Calculated properties

Within GAM, HfRuNiSi2 in No. 119 is found to have a volume of 13.8 Å³/atom. Zn2Zr3O8 in C2/m was studied in DFT-PBEsol, where its mean electron effective mass equals 0.68 m_e. Within DFT-PBEsol, SrAl2O4 in No. 5 (+1.5% biaxial strain in the (010) plane) is found to have a volume of 13.9 Å³/atom. Experiment gives unstrained SrAl2O4 (P21) a volume of 13.71 Å³/atom (diffraction). Within DFT (r2SCAN), VW in No. 164 (3 + 3 superlattice) is found to have a volume of 14.6 Å³/atom. Within PBEsol+DMFT, HfIrCoIn in No. 44 is found to have a largest lasting moment of a d shell in the paramagnet of 0.825 μB, a largest instantaneous moment of a d shell of 1.559 μB and a mass enhancement of the quasiparticles of 2.573. Within SevenNet-0 (machine-learned potential), RbO2Cl in No. 63 (-0.5% biaxial strain in the (001) plane) (remark: doubtful: it relaxed to a cell whose proportions differ from the given one's by over 8%) is found to have an energy relative to the unstrained cell of 0.091 meV/atom and a mean in-plane stress, positive in tension of -0.134 GPa. Within r2SCAN-L, W3Mn in No. 65 is found to have a density of states within about 0.2 eV of the Fermi level of 0.625 states/eV per atom, a mean Fermi velocity of 4.712 10⁵ m/s, a spin polarisation near the Fermi level of 19.82 % and a largest spin moment on one atom of 2.124 μB. Within DFT (r2SCAN), InPb in No. 123 (on the lattice of InSn) is found to have a density of states within about 0.2 eV of the Fermi level of 0.446 states/eV per atom and a mean Fermi velocity of 12.14 10⁵ m/s. Within hybrid DFT (HSE06), HfFeIrTl in F-43m is found to have a shear modulus (Hill average) of 101.8 GPa, a Young's modulus (Hill average) of 259.9 GPa, an elastic constant C11 of 289.8 GPa, an elastic constant C12 of 145.6 GPa, an elastic constant C44 of 128.3 GPa and a Poisson's ratio (Hill average) of 0.276. Within DFT (r2SCAN), K2CdSnS4 in No. 121 is found to have a hole mass (harmonic mean over directions) of 1.146 m_e. Within DFT (r2SCAN), ordered Mg0.5Zn0.5O in No. 65 (+1.5% biaxial strain in the (001) plane, other dimensions held) is found to have a mean distance to the nearest neighbour of 1.965 Å, a shortest distance from O to its first shell of neighbours of 1.954 Å and a longest distance from O to its first shell of neighbours of 2.025 Å. CoFI in No. 11 was studied in DFT (r2SCAN), where its largest spin moment on one atom equals 2.551 μB. KNaTiF6 in P312 (+3% biaxial strain in the (10-10) plane) was studied in hybrid DFT (HSE06), where its calculated band gap equals 7.27 eV. Ti4RhCu3 in No. 99 was studied in hybrid DFT (HSE06) (remark: without LO-TO splitting), where its highest zone-center phonon frequency equals 315 cm-1. Within r2SCAN+D4, SrCuO6I in No. 149 is found to have a volume of 13.5 Å³/atom. YAgAl in No. 187 was studied in DFT (r2SCAN), where its volume equals 21.6 Å³/atom.